Simulation summary

Q: What does G0W0 with the Bethe-Salpeter equation (from r2SCAN) give for Mg3Si4H4Br6 (P-3m1)?
A: The energy of the lowest-lying direct excitonic state at the G₀W₀+BSE level is 3.57 eV and the calculated exciton binding energy included in the optical gap is 0.32 eV.

Task: estimate the r2SCAN+rVV10 result for Na2ZnSiSe4 (P4/nbm).
Answer: ΔH_f -0.91 eV per atom

Q: What does HSE06 give for NaB3As (P-3m1)?
A: The calculated min. direct gap is 3.94 eV.

Q: What does HSE06 give for rhodium(III) sulfate (Rh2(SO4)3) (R-3)?
A: The calculated min. direct gap is 3.66 eV.

Q: What does r2SCAN give for the (1 0 1) face of pentavanadium octasulfide (V5S8) (C2/m)?
A: The surface energy γ is 0.56 J/m².

Q: What does r2SCAN give for the (10-12) face of V2SiC (P6_3/mmc)?
A: The workfunction is 3.79 eV.

Task: estimate the r2SCAN result for Fe2Au (I4/mmm).
Answer: calculated E_gap 0.00 eV

Q: What does r2SCAN give for the (211) surface of Lu4Cu3Ag (Im-3m)?
A: The surface energy γ is 1.37 J/m².

Task: estimate the r2SCAN result for the (131) surface of TaW2Co2NiB3 (Amm2).
Answer: surface energy γ 3.03 J/m²

Task: estimate the r2SCAN+rVV10 result for CsLa8Au2Ge2As5Te2 (R-3m).
Answer: theoretical density 6.67 g cm⁻³, energy relative to competing phases 16 meV atom⁻¹, cohesive energy 5.08 eV per atom and DOS(E_F) 0.17 per eV per atom

Task: estimate the G0W0 with spin-orbit coupling result for BiTaO4 (C2/c).
Answer: calculated E_gap 4.02 eV
In experiments on BiTaO4 (P-1), the band gap is 3.06 eV (powder, UV-vis diffuse reflectance).

Q: What does r2SCAN give for the (20-21) surface of YCo4B (P6/mmm)?
A: The surface energy γ is 2.24 J/m².